Computed values

DFT (PBEsol) run on LaCdGa2Al4 (P4/mmm, No. 123) finished: density of states N(E) averaged over approximately E_F ± 0.4 eV = 0.370 states/eV per atom, G_H = 36.89 GPa, E_VRH = 94.51 GPa, elastic stiffness coefficient c11 = 101.8 GPa, elastic stiffness coefficient c12 = 50.81 GPa, elastic stiffness coefficient c13 = 53.10 GPa
DFT (r2SCAN) run on Sc3SeTeS (C2/c, No. 15) finished: density of states N(E) averaged over approximately E_F ± 0.4 eV = 0.549 states/eV per atom, formation energy referenced to the Immm phases of Sc3SeS2 and Sc3SeTe2 = 28.48 meV/atom
DFT (PBEsol) run on γ′-Co4N finished: density of states N(E) averaged over approximately E_F ± 0.4 eV = 1.214 states/eV per atom, spin polarization around the Fermi energy = -69.77 %, highest spin magnetic moment among all atomic sites = 1.920 Bohr magnetons; vs observed: Co4N (Pm-3m): ordered moment = 1.43 μB (film, for Co, 300 K, XMCD)
hybrid DFT (HSE06) run on Ba3LaFe2O9 (P-3m1, No. 164), neutral point defect Vac(Fe), periodic cell with 30 atoms finished: density of states N(E) averaged over approximately E_F ± 0.4 eV = 0.052 states/eV per atom, spin polarization around the Fermi energy = -97.65 %, net magnetic moment of the simulation cell (spin only) = 12 Bohr magnetons, highest spin magnetic moment among all atomic sites = 2.893 Bohr magnetons
HSEsol run on ScZr4Ni5Sn5 (R3m), neutral Zr-on-Sn antisite (site 3 of 5), 45-atom cell (remark: doubtful: the average over energy may be far from the value at the Fermi level itself, and can even change the other way) finished: density of states N(E) averaged over approximately E_F ± 0.4 eV = 0.277 states/eV per atom
vdW-DF-cx run on HfZrCS (P-6m2, No. 187) finished: density of states N(E) averaged over approximately E_F ± 0.4 eV = 0.217 states/eV per atom
hybrid DFT (HSE06) run on CaZr2Ir2 (Fmmm) finished: density of states N(E) averaged over approximately E_F ± 0.4 eV = 0.528 states/eV per atom
DFT (r2SCAN) run on HfZrSnN (P-6m2, No. 187), neutral point defect Vac(Hf), periodic cell with 32 atoms finished: density of states N(E) averaged over approximately E_F ± 0.4 eV = 0.389 states/eV per atom
DFT (PBEsol) run on Ba3MgO (Pm-3m), Sn substituting for Mg, 1 in 8 finished: density of states N(E) averaged over approximately E_F ± 0.4 eV = 0.890 states/eV per atom
DFT (r2SCAN) run on TaW2Mo (P4/mmm), Hf substituting for Ta, 1 in 8 finished: density of states N(E) averaged over approximately E_F ± 0.4 eV = 0.418 states/eV per atom
hybrid DFT (HSE06) run on Y2Rh5P2 (P4/mmm), neutral P vacancy, 36-atom cell finished: density of states N(E) averaged over approximately E_F ± 0.4 eV = 0.437 states/eV per atom
AM05 run on ZrZn3 (Pm-3m), neutral Zn-on-Zr antisite, 32-atom cell finished: density of states N(E) averaged over approximately E_F ± 0.4 eV = 0.622 states/eV per atom
DFT (PBEsol) run on Ti7VSi8 (Pmmm, No. 47), point defect As(Si) (next to 4 Si, 7 Ti and 1 V), 1-in-16 replacement finished: density of states N(E) averaged over approximately E_F ± 0.4 eV = 0.645 states/eV per atom
r2SCAN+SOC run on Au2SnBi (P-6m2, No. 187) finished: density of states N(E) averaged over approximately E_F ± 0.4 eV = 0.399 states/eV per atom
DFT (r2SCAN) run on HfCoPtIn (R3m), Ge substituting for In, 1 in 8 finished: density of states N(E) averaged over approximately E_F ± 0.4 eV = 0.207 states/eV per atom, net magnetic moment of the simulation cell (spin only) = 0.013 Bohr magnetons, highest spin magnetic moment among all atomic sites = 1.715 Bohr magnetons
hybrid DFT (HSE06) run on TiAl2 (P63/mmc, No. 194), neutral point defect Vac(Ti), periodic cell with 36 atoms finished: density of states N(E) averaged over approximately E_F ± 0.4 eV = 0.336 states/eV per atom
r2SCAN+SOC run on Y4PtSe2S (P2/m, No. 10), point defect Hf(Y) (next to 2 Pt, 1 S and 3 Se), 1-in-16 replacement finished: density of states N(E) averaged over approximately E_F ± 0.4 eV = 0.502 states/eV per atom
mBEEF run on Ca4ZnAl (P4/mmm, No. 123), neutral point defect Al(Zn), periodic cell with 24 atoms finished: density of states N(E) averaged over approximately E_F ± 0.4 eV = 0.643 states/eV per atom
r2SCAN+rVV10 run on Hf2S (P63/mmc, No. 194), point defect Ga(Hf), 1-in-16 replacement finished: density of states N(E) averaged over approximately E_F ± 0.4 eV = 0.365 states/eV per atom
r2SCAN+SOC run on La5Rh2Ge (Fmmm, No. 69) finished: density of states N(E) averaged over approximately E_F ± 0.4 eV = 0.848 states/eV per atom
hybrid DFT (HSE06) run on Hf2Zr2TiN5 (I4mm), neutral Zr-on-Hf antisite (site 1 of 2), 50-atom cell finished: density of states N(E) averaged over approximately E_F ± 0.4 eV = 0.306 states/eV per atom
r2SCAN+D3(BJ) run on NbW2MoS8 (Pmm2, No. 25) finished: density of states N(E) averaged over approximately E_F ± 0.4 eV = 0.271 states/eV per atom
DFT (PBEsol) run on TiAu2 (I4/mmm, No. 139), point defect Ag(Au), 1-in-18 replacement finished: density of states N(E) averaged over approximately E_F ± 0.4 eV = 0.689 states/eV per atom, spin polarization around the Fermi energy = 19.68 %, net magnetic moment of the simulation cell (spin only) = 2.678 Bohr magnetons, highest spin magnetic moment among all atomic sites = 0.257 Bohr magnetons
AM05 run on Ba2AgIn7 (C222, No. 21), point defect Mg(In) (site 1 of 5), 1-in-21 replacement finished: density of states N(E) averaged over approximately E_F ± 0.4 eV = 0.396 states/eV per atom
DFT (PBEsol) run on CoNiCuSi (F-43m, No. 216), point defect Ir(Co), 1-in-8 replacement finished: density of states N(E) averaged over approximately E_F ± 0.4 eV = 0.597 states/eV per atom
vdW-DF2 run on Ta3NiS6 (P6322, No. 182), point defect Mn(Ni), 1-in-4 replacement finished: density of states N(E) averaged over approximately E_F ± 0.4 eV = 0.467 states/eV per atom, spin polarization around the Fermi energy = 2.10 %
DFT (r2SCAN) run on Sc2FePt (Fm-3m), Al substituting for Fe, 1 in 8 finished: density of states N(E) averaged over approximately E_F ± 0.4 eV = 0.893 states/eV per atom, spin polarization around the Fermi energy = -44.44 %, highest spin magnetic moment among all atomic sites = 1.686 Bohr magnetons
HISS run on BaAgBi (P-6m2, No. 187), point defect As(Bi), dopant: As, 12.5% finished: density of states N(E) averaged over approximately E_F ± 0.4 eV = 0.050 states/eV per atom
OFR2 run on Sr2IrAuC (P4/mmm, No. 123), point defect B(C), 1-in-6 replacement finished: density of states N(E) averaged over approximately E_F ± 0.4 eV = 0.384 states/eV per atom
SOGGA run on Ti3Cu (Pm-3n, No. 223) finished: density of states N(E) averaged over approximately E_F ± 0.4 eV = 1.253 states/eV per atom
DFT (r2SCAN) run on Sr6Rh2Ag (P-31m, No. 162) finished: density of states N(E) averaged over approximately E_F ± 0.4 eV = 0.550 states/eV per atom
hybrid DFT (HSE06) run on LaYb3S6 (P21/m, No. 11) finished: density of states N(E) averaged over approximately E_F ± 0.4 eV = 0.773 states/eV per atom